crystal  symmetry  system  method  remark  result  measured
Ca3SiO  Imma  +2% biaxial strain in the (001) plane, other dimensions held  SCAN0  -  calculated energy band gap 1.33 eV  unstrained Ca3SiO (Imma): band gap 0.87 eV (powder, diffuse reflectance)
La4P3Se  I4/mmm  -  WC  -  mean density of states in a window of roughly ±0.2 eV centred on E_F 0.271 states/eV per atom  -
Cd6Zn2SSe7  P3m1  -  BEEF-vdW  -  formation energy per atom -0.63 eV per atom  -
TiSO  P21212  -  rVV10  -  minimum optical phonon frequency ω_min at the Γ point (imaginary modes negative) 63.69 cm-1  -
Co2PtNiAlSi  I212121  (100) biaxial strain, ε = -0.5%  SG4  -  mean density of states in a window of roughly ±0.4 eV centred on E_F 0.987 states/eV per atom; E_strained − E_unstrained 0.575 meV/atom; mean in-plane stress σ_∥ (positive = tensile) -1.331 GPa  -
Cs2KSc3Te6  C2/m  -  PET-MAD-S 1.6 (machine-learned potential)  -  volume per atom 35.1 A^3/atom  -
D03 Fe3Ge  -  (110) biaxial strain, ε = +1%  WC  -  total magnetic moment per atom 1.41 Bohr magnetons per atom  unstrained Fe3Ge (Fm-3m): saturation moment per atom 1.323 μB (saturation magnetisation)
Na6TePo2  Immm  -  DFT-PBEsol  -  formation energy per atom -0.80 eV per atom  -
Ba2IrNiO6  Fm-3m  (001) biaxial strain, ε = +1%  DFT-PBEsol  doubtful: two programs disagree under PBEsol  total magnetic moment per atom 0.49 Bohr magnetons per atom  -
TiSn2S3Se3  P3m1  in the ZrSn2S3Se3 lattice  B1WC  -  calculated energy band gap 1.20 eV  -
Sc2Ge  P-3m1  -  r2SCAN+D3(BJ)  -  crystal density 3.607 g cm⁻³; average nearest-neighbor distance ⟨d_NN⟩ 2.656 Å; a-axis length 3.798 Å; cell parameter along the c axis 5.988 Å; average distance from the Ge site to its 6 nearest neighbors 2.656 Å  -
Sb2S2Se  R-3m  (0001) biaxial strain, ε = -0.75%  PBE0-1/3  -  calculated E_g (direct) 1.908 eV  Sb2S2Se (alloy, Pnma): band gap 1.42 eV (film, optical transmission)